Simulation summary

Crystal; Symmetry; Case; Method; Remark; Result; experiment
ZrCoNi4; F-43m; -; r²SCAN; -; atomic volume 12 Å³ per atom; -
CuBr; P63/mmc; -; HSE06+D3; -; atomic volume 22 Å³ per atom; CuBr (F-43m): volume 23.03 Å³/atom (diffraction)
CaMnN2 (calcium manganese nitride); R-3m; -; HSE06; -; "largest local moment 2.94 μ_B; saturation magnetisation μ_0M_s 0.00 T; ferromagnetic stabilization energy relative to the lowest competing magnetic order -4 meV per magnetic atom"; -
CaMnBr4 (calcium manganese bromide); Fdd2; -; r²SCAN+U; -; formation enthalpy -1.8 eV/atom; -
LaOs3B2; P6/mmm; -; PBE; -; formation enthalpy -0.2 eV/atom; -
La3MnFeS7 (lanthanum manganese iron sulfide); P63; -; r²SCAN; -; "theoretical density 4.55 g/cm^3; signed distance to the hull of all other phases (positive above) -12 meV atom⁻¹; cohesive energy per atom 5.25 eV/atom"; -
TiLi2SiO5; P-1; -; r²SCAN; -; formation enthalpy -2.9 eV/atom; -
RbMnAlF6 (rubidium manganese aluminum fluoride); Imma; -; r²SCAN+U; -; magnetic moment 0.0 μB/atom; -
CsYZnSe3 (cesium yttrium zinc selenide); Cmcm; -; r²SCAN+rVV10; -; magnetic moment 0.0 μB/atom; -
Ti-V-Sn compound TiVSn; Pnma; -; r²SCAN; -; formation enthalpy -0.2 eV/atom; -
Cu2ZnSiTe4; P-42c; -; r²SCAN; -; formation enthalpy -0.2 eV/atom; -
cubic perovskite MgKF3; -; -; r²SCAN; -; computed energy band gap 8.3 eV; -
MnOsSb (manganese osmium antimonide); F-43m; -; r²SCAN; -; magnetic moment 0.0 μB/atom; -
CeSiO4; I41/amd; -; PBE; -; "shear modulus G 56.3 GPa; modulus of elasticity 150 GPa"; -
ferropseudobrookite (Ti2FeO5); -; -; r²SCAN+U; -; "largest local moment 3.40 μ_B; saturation magnetisation μ_0M_s 0.00 T; ferromagnetic stabilization energy relative to the lowest competing magnetic order -13 meV per magnetic atom"; -
Mg8K9Sb7O30; Cm; -; r²SCAN+rVV10; -; atomic volume 14 Å³ per atom; -
V2PtC (vanadium platinum carbide); P63/mmc; -; r²SCAN; -; "theoretical density 10.96 g/cm^3; cohesive energy per atom 6.30 eV/atom; electronic density of states at the Fermi level N(EF) 0.56 per eV per atom"; -
CsRb2P (cesium rubidium phosphide); P63mc; -; r²SCAN+rVV10; -; formation enthalpy -0.3 eV/atom; -
Cs3RbSi4 (cesium rubidium silicide); Cc; no spin; r²SCAN; -; atomic volume 39 Å³ per atom; -
TcK3O2F3; P4/mmm; -; r²SCAN; -; atomic volume 16 Å³ per atom; -
Li13Ni2N4 (lithium nickel nitride); P3m1; -; r²SCAN; -; magnetic moment 0.0 μB/atom; -
BiCdO2Br; Cmcm; -; r²SCAN+D4; -; atomic volume 19 Å³ per atom; -
Re-Mn compound ReMn; Fd-3m; -; r²SCAN; -; "theoretical density 14.26 g/cm^3; signed distance to the hull of all other phases (positive above) -25 meV atom⁻¹; cohesive energy per atom 5.41 eV/atom; electronic density of states at the Fermi level N(EF) 0.34 per eV per atom"; -
Ca2BiCrO6 (calcium bismuth chromium oxide); Cmc21; -; r²SCAN+U; -; "maximum spin polarization of the current over all directions 0.0 %; maximal altermagnetic spin-splitting energy 0.00 eV; average altermagnetic spin splitting 0.000 eV; stabilization energy of the best altermagnetic state over the best non-altermagnetic state -0.9 meV per magnetic atom"; -
Zr2I3Br3; P-62m; -; r²SCAN+D4; the crystal is unstable; iodine loss energy referenced to the elemental solid 0.98 eV per I atom; -
EuAl2H8; P-1; -; r²SCAN+U, with Eu²⁺ and U = 5 eV; -; "energy position of the first unoccupied 4f state from r²SCAN+U 11.3 eV; highest filled 4f level in r2SCAN+U 0.8 eV"; -
YNiAl4; Cmcm; -; r²SCAN; -; magnetic moment 0.0 μB/atom; -
CsBiHf2O6 (cesium bismuth hafnium oxide); Pmc21; compare: mixture; RPBE; -; Eg (RPBE) 3.77 eV; -
LiMgPdSn-type AlCoMnV; -; -; PBE; -; "theoretical density 6.76 g/cm^3; signed distance to the hull of all other phases (positive above) 51 meV atom⁻¹; cohesive energy per atom 4.82 eV/atom; electronic density of states at the Fermi level N(EF) 0.06 per eV per atom"; -
LiLaMo2O8 (lithium lanthanum molybdenum oxide); I-4; -; r²SCAN; -; magnetic moment 0.0 μB/atom; -
CsK2Pd2H3; I4/mmm; -; r²SCAN; -; atomic volume 22 Å³ per atom; -
Lu2NaHF6; Cm; -; HSE06; -; computed smallest direct gap 7.51 eV; -